When In8As7Sb (P-4m2) (+3.6% biaxial strain in the (001) plane) is calculated with DFT-r2SCAN, the average volume per atom is 30.2 Å3/atom.
When InGaAl3Sb5 (R3m) (R3m order with 14% unlike pairs) is calculated with PET-MAD-S 1.6 (machine-learned potential), the average volume per atom is 30.5 Å3/atom.
We ran DFT-r2SCAN on monoclinic La-Ni-Pt-Sn compound La₄NiPt₃Sn₂ (Cm, no. 8) and found that its average volume per atom is 24.7 Å3/atom.
When monoclinic Ba-Sn-In compound Ba₂SnIn (Cm, no. 8) (uniaxial strain ∥ [100]: -4.5%) is calculated with DFT-r2SCAN, the average volume per atom is 46.2 Å3/atom.
We ran DFT-r2SCAN on cubic cesium lead tribromide (Pm-3m, no. 221) (uniaxial strain ∥ [110]: +0.5%) and found that its average volume per atom is 42.0 Å3/atom. In experiments on unstrained CsPbBr3 (Pm-3m), the volume is 40.45 Å³/atom (diffraction).
When In3Ga2P4As (I-4m2) is calculated with DFT-r2SCAN, the average volume per atom is 23.9 Å3/atom.
When triclinic AlSe₂ (aluminum selenide) (P1, no. 1) is calculated with DFT-PBEsol (remark: doubtful: this method may have relaxed the cell to another structure than the given one), the average volume per atom is 23.7 Å3/atom.
When rhombohedral Si₂Ge₃ (R3m, no. 160) (pressurized to 1.5 GPa) is calculated with Tersoff (force field), the average volume per atom is 21.2 Å3/atom.
We ran PET-OMat-S (machine-learned potential) on trigonal BaLuP₂O₈ (P-3m1, no. 164) (pressurized to 2 GPa) and found that its average volume per atom is 15.6 Å3/atom.
When TaIr2Co (Amm2) is calculated with DFT-r2SCAN, the average volume per atom is 13.9 Å3/atom.
When monoclinic KNiSbBr₂Cl₄ (C2, no. 5) is calculated with DFT-r2SCAN, the average volume per atom is 30.2 Å3/atom.
We ran PET-MAD-S 1.6+D3(BJ) (machine-learned potential) on rhombohedral In₂AlGaSe₆ (indium aluminum gallium selenide) (R3m, no. 160) (uniaxial strain ∥ [11-20]: -1.5%) and found that its average volume per atom is 25.1 Å3/atom.
We ran HSE06+D3 on triclinic C₄H₂₀B₄Cl₂N₂O₆ (P-1, no. 2) and found that its average volume per atom is 9.5 Å3/atom.
When orthorhombic Cu-Au-In-Sn compound Cu₂Au₂In₃Sn (Pmm2, no. 25) is calculated with DFT-PBEsol, the average volume per atom is 19.0 Å3/atom.
We ran r2SCAN+rVV10 on trigonal Pd₂AuTe₆ (palladium gold telluride) (P-31m, no. 162) ((0001) biaxial strain, ε = -2.4%) and found that its average volume per atom is 24.4 Å3/atom.
We ran SevenNet-l3i5 (machine-learned potential) on trigonal copper(II) hexafluorotitanate (P-31c, no. 163) and found that its average volume per atom is 12.8 Å3/atom.
We ran DFT-PBEsol on Cd2SnPbP3Bi (P1) and found that its average volume per atom is 28.3 Å3/atom.
We ran DFT-PBEsol on monoclinic K₂YBiS₄ (potassium yttrium bismuth sulfide) (P2/m, no. 10) and found that its average volume per atom is 25.8 Å3/atom.
When orthorhombic In₂SiO₅ (Pnma, no. 62) is calculated with MACE-MPA-0 (machine-learned potential), the average volume per atom is 13.9 Å3/atom.
We ran DFT (LDA) on tetragonal CsBaP (cesium barium phosphide) (P4/nmm, no. 129) and found that its average volume per atom is 38.5 Å3/atom.
We ran DFT-PBEsol on tetragonal GdAgOSe (P4/nmm, no. 129) and found that its average volume per atom is 17.9 Å3/atom.
When In7N3Sb2As2 (P1) (at 1 GPa) is calculated with DFT-r2SCAN, the average volume per atom is 23.0 Å3/atom.
We ran DFT-r2SCAN on cubic Rb₂CsRuF₆ (rubidium cesium ruthenium fluoride) (Fm-3m, no. 225) and found that its average volume per atom is 21.1 Å3/atom.
We ran DFT-r2SCAN on rhombohedral Sc₂BiS (scandium bismuth sulfide) (R-3m, no. 166) and found that its average volume per atom is 21.9 Å3/atom.